Calculations on orthorhombic PtNi (Pmmn, #59) (+2% uniaxial strain along [001], other dimensions held) with PBEsol yield a net magnetic moment μ of 0.54 Bohr magnetons per atom. Experimentally, unstrained Ni0.5Pt0.5 (alloy, Fm-3m) has a saturation moment per atom of 0.22 μB (average moment per atom).

With vdW-DF3-opt2, we obtain for SrS3 (P-421m) a theoretical direct gap E_g,dir of 1.465 eV.

With PBEsol, we obtain for tetragonal Ag2UF8 (I4/mmm, #139) an atomic volume of 15.9 Å^3/atom.

Calculations on Ti5Co6Cu (Immm) (-1.5% uniaxial strain along [001]) with EAM (force field) (remark: doubtful: it relaxed to a cell whose proportions differ from the given one's by over 8%) yield a ΔE vs. the undeformed cell of 0.581 meV per atom and a uniaxial stress (+ tensile, − compressive) of -0.946 GPa.

Calculations on orthorhombic Cs2ZnClI3 (Immm, #71) with PBEsol (remark: without LO-TO splitting) yield an ω_max(Γ) of 135 cm⁻¹.

Calculations on GeC2N4 (Pn-3m) with HSE06 yield a theoretical direct gap E_g,dir of 5.690 eV.

With HSE06+BSE, we obtain for C9H8BrNO (P-1) (at 8 GPa) a binding energy of the lowest Q = 0 exciton of 1.402 eV.

Calculations on Hf4MoWPb2 (P4/mmm) with HSE06 yield an electronic density of states near the Fermi level (within about 0.2 eV) of 0.307 states/eV per atom.